At the DFT-r2SCAN level, V4MnFe3 [P-4m2] shows a shear modulus μ of 66 GPa and a Young modulus of 173 GPa.
At the r2SCAN+rVV10 level, KNaMn4As2Te2 [Amm2] shows a maximum atomic magnetic moment μ_max of 4.00 μB, a magnetization of 0.00 T and an energy of the lowest non-ferromagnetic order relative to the ferromagnetic state of -419 meV per magnetic atom.
According to G₀W₀@r2SCAN, before the exciton, stishovite (SiO2) [P42/mnm] has a calculated QP gap Eg (G₀W₀, no e–h interaction) of 9.14 eV.
According to DFT-r2SCAN, Sn₂Al₃Nb₁₅ [P2/m] has a heat of formation of -0.2 eV atom⁻¹.
At the r2SCAN+rVV10 level, BeB2C2 [Pmmn] shows a cell volume per atom of 8 A^3/atom.
According to DFT-r2SCAN, LaRhB [Cmmm] has a calculated band-gap energy of 0.0 eV.
According to DFT-HSE06, Te2S6 [P21/c] has a calculated direct gap Eg^dir of 2.30 eV.
At the DFT-r2SCAN level, Ba2TiSiO6 [P-3m1] shows a density ρ of 5.34 g/cm³ and a cohesive energy (E_coh) of 6.17 eV atom⁻¹.
According to DFT-r2SCAN, a Pt₃PdMn₄(101) slab [I4/mmm] has a surface energy γ of 1.7 J/m2.
At the DFT-r2SCAN level, CrGe₃ [P3̄m1] shows a calculated band-gap energy of 0.0 eV.
According to DFT-r2SCAN, MgB2C2 [Cmce] has a compression modulus of 165 GPa.
According to DFT-r2SCAN, a MnHfP(210) slab [Pnma] has a vacuum work function of 4.0 eV.
At the r2SCAN+U level, WBiO₄ [Pna2₁] (remark: the magnetic order is undecided) shows a maximum atomic magnetic moment μ_max of 0.42 μB, a magnetization of 0.00 T and an energy of the lowest non-ferromagnetic order relative to the ferromagnetic state of -1 meV per magnetic atom.
At the r2SCAN+rVV10 level, HfInZnN₃ [P2₁] shows a cell volume per atom of 14 A^3/atom.
According to r2SCAN+U, V₂NiO₅ [Amm2] has a heat of formation of -1.8 eV atom⁻¹.
According to r2SCAN+U, MnO [P6₃/mmc] has a cell volume per atom of 11 A^3/atom. In experiments on MnO (Fm-3m), the volume is 10.96 Å³/atom (diffraction).